Computed values

Compound & Symmetry & System & Functional & Remark & Calculated band gap [eV] & lab value \\
\hline
In$_2$Ga$_3$As$_3$Sb$_2$ & R3m & - & PBEsol & - & 0.00 & - \\
MgCdZn$_3$Te$_5$ & Imm2 & - & PBEsol0 & - & 2.70 & - \\
TaW$_3$Mo$_3$Al & R3 & at the lattice parameters of TaNb$_3$Mo$_3$Al & optB86b-vdW & - & 0.00 & - \\
SrCa$_2$As$_2$ & P$\bar{3}$m1 & - & N12-SX & - & 2.16 & - \\
ZnTeO4 & P2/c & +1.2% biaxial strain in the (010) plane & HSE06 & - & 2.83 & - \\
SnGe$_2$Si$_5$ & P$\bar{4}$2m & - & r2SCAN0 & - & 1.42 & - \\
CsSnGaF$_6$ & P1 & -3.6% [001] uniaxial strain, lateral dimensions fixed & CAM-B3LYP & doubtful: this method may have relaxed the cell to another structure than the given one & 8.64 & - \\
AlB2-type CrB$_2$ & - & +0.75% (11$\bar{2}$0) biaxial strain & SOGGA & - & 0.00 & unstrained CrB2 (P6/mmm): band gap = 0 eV (a metal, no gap) \\